- ordered Sn$_{0.5}$Ge$_{0.5}$S (space group Cm): PBEsol cell volume per atom 21.7 Å³/atom
- Ni$_{2}$InSb (space group Pmn2$_{1}$): LDA (remark: doubtful: it relaxed to a cell whose proportions differ from the given one's by over 8%) cell volume per atom 15.7 Å³/atom
- Ga$_{2}$SbBi (space group R3m): PBEsol cell volume per atom 30.1 Å³/atom
- hexagonal La2O3 (space group P-3m1): PBE cell volume per atom 16.6 Å³/atom [expt.: La2O3 (Ia-3): volume 18.62 Å³/atom (diffraction)]
- ordered Hg$_{0.5}$Mg$_{0.25}$Zn$_{0.25}$Se$_{0.5}$Te$_{0.5}$ (space group Pmm2), superlattice with a 2 + 2 repeat: PBE cell volume per atom 31.0 Å³/atom
- CoPdNi2Ge2Si2 (space group Pmm2), 1 + 1 superlattice: PBEsol cell volume per atom 12.6 Å³/atom
- A15 Nb$_{3}$Ga (space group Pm$\bar{3}$n): PW91 cell volume per atom 17.3 Å³/atom [expt.: volume 17.21 Å³/atom (diffraction)]
- CoNiGeSi (space group P2$_{1}$/m), superlattice with a 1 + 1 repeat: PBE cell volume per atom 12.8 Å³/atom
- Na$_{6}$BiP (space group P$\bar{6}$m2), superlattice with a 3 + 3 repeat: PBEsol cell volume per atom 26.8 Å³/atom
- BaSrTi2O6 (space group P4mm), 1 + 1 superlattice: PET-MAD-S 1.6 (machine-learned potential) cell volume per atom 12.4 Å³/atom
- Nb6AlGa (space group P-4m2), 2 + 2 superlattice: PBEsol cell volume per atom 16.8 Å³/atom
- ordered Zr$_{0.5}$Ti$_{0.5}$ (space group P$\bar{3}$m1), superlattice with a 2 + 2 repeat: PBEsol cell volume per atom 19.6 Å³/atom
- MoRu$_{2}$Co (space group P$\bar{6}$m2): MACE-MPA-0 (machine-learned potential) cell volume per atom 13.6 Å³/atom
- Sc2InN3 (space group P3m1): SevenNet-l3i5+D3(BJ) (machine-learned potential) cell volume per atom 14.8 Å³/atom
- PbCdSeS (space group R3m): LDA cell volume per atom 23.2 Å³/atom
- ordered Ba$_{0.5}$Sr$_{0.5}$Cl$_{2}$ (space group Pmmn), superlattice with a 2 + 2 repeat: LDA cell volume per atom 28.4 Å³/atom
- Be2Fe2CoNiSi2 (space group P-4m2), 1 + 1 superlattice: SevenNet-0 (machine-learned potential) cell volume per atom 9.8 Å³/atom
- anatase-type SnO$_{2}$: PBEsol cell volume per atom 13.8 Å³/atom [expt.: SnO2 (P42/mnm): volume 11.92 Å³/atom (diffraction)]
- ordered Sn$_{0.5}$Ge$_{0.5}$Se$_{0.5}$S$_{0.5}$ (space group Cm), superlattice with a 2 + 2 repeat: PBEsol cell volume per atom 23.5 Å³/atom
- Li$_{2}$AgSb (space group F$\bar{4}$3m): PBE cell volume per atom 18.4 Å³/atom [expt.: volume 17.83 Å³/atom (diffraction)]
- ordered In$_{0.5}$Ga$_{0.25}$Al$_{0.25}$Sb (space group Pm): PET-OMat-S (machine-learned potential) cell volume per atom 33.3 Å³/atom
- Ga3AlN2Sb2 (space group Cm): r2SCAN cell volume per atom 18.7 Å³/atom
- GaSbAl$_{2}$N$_{2}$As$_{2}$ (space group P3m1), superlattice with a 1 + 1 repeat: PBEsol cell volume per atom 18.6 Å³/atom
- 3R-WS2 (space group R3m): GFN1-xTB (tight binding) cell volume per atom 16.9 Å³/atom [expt.: volume 17.74 Å³/atom (diffraction)]